First-principles data

r2SCAN predicts that beta-Ge₃N₄ (P6₃/m) (at 10 GPa) has a softest optical mode frequency at q = 0 (negative if unstable) of 111.2 1/cm, an ε∞ (isotropic average) of 4.624, a polarization-averaged long-wavelength refractive index of 2.150 and an extraordinary minus ordinary refractive index of 0.033. As measured, Ge3N4 (Fd-3m) at ambient pressure has a refractive index of 2.4 (Brillouin scattering combined with laser ultrasonics).
HSE06 gives ordered K₀.₅Na₀.₅GaSi (P4mm) (remark: doubtful) a density of electronic states g(E) within roughly 0.2 eV on either side of the Fermi level of 0.077 states/eV per atom.
r2SCAN gives HfLaBa₂O₆ (C2/m) a cell volume per atom of 16.7 Å3/atom.
B3PW91 gives In3GaSe3S (R3m) (at 2 GPa) a calculated direct band gap of 1.496 eV.
r2SCAN predicts that SrLiP (R3̄m) has a cell volume per atom of 26.9 Å3/atom.
r²SCAN+D3(BJ) predicts that Cu₂GeS₂Se (Imm2) has a density of electronic states g(E) within roughly 0.2 eV on either side of the Fermi level of 0.038 states/eV per atom.
PBEsol predicts that CdZn3Te3S (Amm2) has a polycrystalline longitudinal sound velocity of 3.846 km/s, a polycrystalline shear wave velocity of 2.001 km/s and a Debye temperature from elastic wave velocities of 222.1 K.
r2SCAN gives In₂AlAg₃Te₆ (C2) (remark: without LO-TO splitting) a highest Γ-point phonon frequency of 307 1/cm.